crystal, space group, system, method, remark, result, expt.
niobium pentaiodide (NbI5), "P-1, no. 2", -, vdW-DF-cx, -, atomic volume 37.1 A^3/atom, volume = 37.95 Å³/atom (diffraction)
Hg7InS6Cl5, "P-1, no. 2", on the r2SCAN+rVV10 structure, B3LYP, it relaxed far from the starting structure, calculated minimum vertical gap between the valence and conduction bands 2.82 eV, -
HgSO4, Pmn21, -, LAK, -, formation energy from the elements -1.15 eV per atom, formation enthalpy = -707.5 kJ/mol (298 K)
manganese tungstate (MnWO4), "P2/c, no. 13", -, HSEsol, -, highest vibrational frequency at Γ including longitudinal-transverse optical splitting 917 cm⁻¹, -
BeAlSiO4(OH), P21/c, -, optB86b-vdW, -, calculated band gap 5.52 eV, -
Cu2CoSnS4, I-42m, -, DFT-PBE, -, a 5.416 Å; unit cell dimension c 10.737 Å, "a = 5.396, c = 10.789 Å (X-ray powder diffraction)"
B11 ZrAg, -, -, vdW-DF-cx, -, a 3.452 Å; unit cell dimension c 6.535 Å, a = 3.47 Å (TiCu type (B11))
BaSnS2, "P2_1/c, no. 14", -, B3LYP, -, formation energy from the elements -1.49 eV per atom, -
1T-tin diselenide, -, -, "HSE06, corrected for spin-orbit coupling", -, calculated minimum vertical gap between the valence and conduction bands 1.83 eV, "smallest direct gap = 1.97 eV (CdI2 type, single crystal, 77 K, allowed direct transitions, optical absorption edge)"
cristobalite-like boron phosphate, -, -, DFT (LDA), -, ε_inf 2.66, "electronic permittivity = 2.7 (tetragonal I-4, single crystal, in the basal plane, 300 K, FTIR reflectivity)"
iron oxychloride (FeOCl), "Pmmn, no. 59", -, BEEF-vdW, -, spin magnetic moment of Fe 3.53 μB, -
orthorhombic Fe7C3, "Pnma, no. 62", -, B3LYP, it relaxed far from the starting structure, formation energy from the elements 0.38 eV per atom, -